Volume, by material and method

KFeS2 (C2/c)
- lab: 24.80 Å³/atom (diffraction)
- calculated, PBEsol: 22.8 Å³/atom
- calculated, HSE06: 26.4 Å³/atom
- calculated, r²SCAN: 25.01 Å³/atom
- calculated, r2SCAN+rVV10: 24.11 Å³/atom
- calculated, PET-OMat-S (machine-learned potential): 24.11 Å³/atom
- calculated, PBE: 25.09 Å³/atom

C7H6ClNO4S (P-1)
- lab: 11.39 Å³/atom (298 K, diffraction)
- calculated, r2SCAN+rVV10: 10.66 Å³/atom
- calculated, PET-OMat-S+D3(BJ) (machine-learned potential): 10.86 Å³/atom
- calculated, rVV10: 10.81 Å³/atom

MnP-type CoAs
- lab: 13.52 Å³/atom (diffraction)
- calculated, SevenNet-0 (machine-learned potential): 13.46 Å³/atom
- calculated, optB88-vdW: 13.74 Å³/atom
- calculated, r²SCAN: 13.2 Å³/atom
- calculated, PBEsol: 12.87 Å³/atom
- calculated, PBE: 13.48 Å³/atom
- calculated, HSE06: 12.79 Å³/atom
- calculated, LDA: 12.61 Å³/atom
- calculated, PET-OMat-S (machine-learned potential): 13.44 Å³/atom

Cs2Co3(N3)8 (P21/c)
- lab: 16.21 Å³/atom (diffraction)
- calculated, r²SCAN: 15.76 Å³/atom